Crystal; Symmetry; Case; measured; Functional; Atomic volume [Å³ per atom]
cubic perovskite barium metagermanate; #221; external pressure of 8 GPa; -; DFT (LDA); 11.2
rhombohedral NbGe3O8; #166; external pressure of 2.5 GPa; -; DFT-PBEsol; 9.4
orthorhombic Sc2InAl2N5; #71; uniaxially strained by -1.5% along [100]; -; DFT-PBEsol; 10.4
trigonal Sn2PtS4Se2; #156; external pressure of 3 GPa; -; DFT (LDA); 19.7
monoclinic carbon dioxide; #5; -; CO2 (Pa-3): volume 14.82 Å³/atom (150 K, diffraction); PET-MAD-S 1.6 (machine-learned potential); 9.1
monoclinic TaVH; #8; (001) plane strained biaxially by -2%; -; optB88-vdW; 11.2
orthorhombic CdZnSeTe; #25; -; -; PET-MAD-S 1.6 (machine-learned potential); 28.6
InBSi; P63/mmc; -; -; DFT-PBEsol; 16.5